Crystal	Space group	Case	Functional	Remark	Result	lab value
W2MoSi6	C2/m	-	PBEsol	-	computed bandgap 0.00 eV	-
monoclinic Ge$_{2}$BiSbTe$_{5}$	Cm, monoclinic	-	PET-OMat-S (machine-learned potential)	without LO-TO splitting	maximum zone-center phonon frequency (no LO-TO splitting) 166 cm-1	-
hexagonal boron nitride (BN)	P$\bar{6}$m2, hexagonal	sheet, 3-layer-thick film	rVV10	-	avg. NN distance r$_{NN}$ 1.453 Å; distance between the outermost atomic planes 6.664 Å; average interlayer spacing 3.332 Å	-
tetragonal Ba$_{2}$LaCu$_{2}$TaO$_{8}$	P4/mmm, tetragonal	neutral Ta-on-Cu antisite, calculated in a cell of 28 atoms	PBEsol	-	mean outward relaxation of the nearest neighbours around the defect -0.065 Å; largest host-atom relaxation distance 0.254 Å	-
InGaSSe	P3m1	sheet, 2 layers	HSE06@PBE	-	computed lowest direct band-gap energy E$_{dir}$ 2.095 eV	-
B2NP	P3m1	neutral P-on-N antisite, 36-atom cell	PBE	-	mean outward relaxation of the nearest neighbours around the defect 0.235 Å; largest host-atom relaxation distance 0.257 Å	-
cubic TaWMo$_{2}$	Fm$\bar{3}$m, cubic	-	PBE	-	a-axis length 6.395 Å; mass per unit volume 14.14 g cm⁻³; avg. NN distance r$_{NN}$ 2.769 Å; minimum atomic pair distance r$_{min}$ 2.769 Å	-
trigonal CdHg$_{5}$S$_{6}$	P31m, trigonal	-	PBEsol	-	ΔH$_{f}$ -0.25 eV atom⁻¹	-
HfZrSe4	R-3m	neutral Se vacancy (next to 3 Hf, 3 Se and 1 Zr), 24-atom cell	r²SCAN	-	mean outward relaxation of the nearest neighbours around the defect -0.223 Å; largest host-atom relaxation distance 0.723 Å	-
Ti3WCN	Imm2	neutral interstitial H atom, 30-atom cell	LDA	-	density of states within about 0.4 eV of the Fermi energy 0.526 states/eV per atom	-
orthorhombic Be$_{6}$P$_{2}$BiAs	Fmm2, orthorhombic	-	r²SCAN	-	density of states within about 0.4 eV of the Fermi energy 0.044 states/eV per atom; isotropic shear modulus μ (Hill approximation) 59.98 GPa; Young's modulus (Voigt–Reuss–Hill average) 144.8 GPa; highest Gamma-point phonon wavenumber of the calculated cell 584.1 cm-1; Poisson's ratio ν$_{H}$ in the Hill approximation 0.207; speed of sound (longitudinal, polycrystalline) 6.080 km/s	-
rhombohedral PbGeCSi	R3m, rhombohedral	-	PBEsol	-	a-axis length 3.819 Å; c-axis length 18.71 Å	-
trigonal SnPb$_{2}$Si$_{3}$Ge$_{6}$	P31m, trigonal	neutral vacant Pb site, calculated in a cell of 36 atoms	HSE03	doubtful	net spin magnetization integrated over the cell 0.000 μB	-
Sr$_{2}$MgH$_{6}$	-	(10-10) film, ~9 Å thick, indexed on the ordered crystal's axes, outermost H replaced by I	HSE06@PBE	-	IP 5.73 eV	-
monoclinic InGaCdO$_{4}$	Cm, monoclinic	-	LDA	-	volume 12.6 Å³/atom	-
hexagonal KCaCO$_{3}$F (11$\bar{2}$0) surface	P$\bar{6}$m2, hexagonal	t$_{film}$ = 10.3 Å	LDA	-	electron affinity (EA) 1.71 eV	-
trigonal ScZr$_{2}$CN$_{2}$	P3m1, trigonal	Nb at the Zr position (next to 3 C and 3 N), Nb doping level: 25%	LDA	-	density of states within about 0.4 eV of the Fermi energy 0.244 states/eV per atom	-
orthorhombic Ti$_{4}$Pt$_{4}$Ge$_{3}$Si	Amm2, orthorhombic	Zr at the Ti position (site 2 of 3), substitution level 1/8	optB88-vdW	doubtful: it includes the strain energy of another functional's geometry	substitution energy E$_{sub}$ -0.21 eV	-
monoclinic Zr$_{2}$TiPdSi$_{4}$	Pm, monoclinic	-	SevenNet-0 (machine-learned potential)	doubtful: it relaxed to a cell whose proportions differ from the given one's by over 8%	ΔH$_{f}$ -0.70 eV atom⁻¹	-
orthorhombic SrAg$_{2}$	Imma, orthorhombic	neutral vacant Ag site, 24-atom simulation cell, Ag-rich chemical potentials	PBE	-	E$_{f}$ 0.73 eV	-
diamond cubic silicon (110) surface	Fd$\bar{3}$m, cubic	film thickness: 17.4 Å, termination: H	HSE06	-	computed bandgap 1.51 eV	bulk Si (diamond structure, Fd-3m): band gap 1.1 eV (0 K)
YAl4N5	C2/m	(100) surface, 8.7 Å film	PBEsol	-	electron affinity (EA) 4.81 eV	-
hexagonal HfZrN$_{2}$	P$\bar{6}$m2, hexagonal	O at the N position, biaxial ε$_{∥}$ = -1.2% on (0001), 5.56% O	PBEsol	-	a-axis length 3.104 Å; c-axis length 5.452 Å; mean dopant–neighbour distance over the 6 closest atoms 2.284 Å; volume change per atom 0.107 %	-
monoclinic Sn$_{3}$PbGe$_{4}$Si$_{4}$	Cm, monoclinic	-	PBEsol	-	volume 25.7 Å³/atom	-
Sn2S3Se	Cm	sheet, 1 layer	PBE+D3	doubtful	IP 6.21 eV	-
Pb2SSe	P3m1	(11-20) surface, 5.0 Å film	SCAN	doubtful: it includes the strain energy of another functional's geometry	γ$_{surf}$ 0.16 J/m2	-
tetragonal In$_{2}$GaP$_{3}$ (100) surface	I$\bar{4}$m2, tetragonal	t$_{film}$ = 4.0 Å	HSE06@PBE	-	electron affinity (EA) 3.48 eV	-
hexagonal CoPdSi	P$\bar{6}$2m, hexagonal	Al at the Si position (next to 6 Co and 3 Pd), substitution level 1/9	r²SCAN	-	density of states within about 0.4 eV of the Fermi energy 0.474 states/eV per atom; spin polarisation in the vicinity of the Fermi level -48.50 %; largest atomic spin magnetic moment 1.252 μB	-
β-silicon nitride (0001) surface	-	t$_{film}$ = 7.3 Å	r²SCAN	-	electron affinity (EA) 3.78 eV	Si3N4 (amorphous): electron affinity 2 eV
trigonal Mo$_{2}$S$_{3}$Se	P3m1, trigonal	Sb at the Se position, substitution level 1/4	HSE06	-	computed largest spacing between adjacent energy levels near the Fermi level 0.752 eV; computed HOMO-LUMO gap 0.000 eV	Mo2S3Se (alloy, P63/mmc): optical gap 1.79 eV (1 layer, photoluminescence)
SnGe2Te3	Cm	-	GLLB-SC	-	computed lowest direct band-gap energy E$_{dir}$ 0.574 eV	-
NiCr2Te4	C2/m	-	MACE-MPA-0 (machine-learned potential)	-	frequency of the lowest Γ-point optical mode (negative values denote imaginary frequencies) 63.42 cm-1	-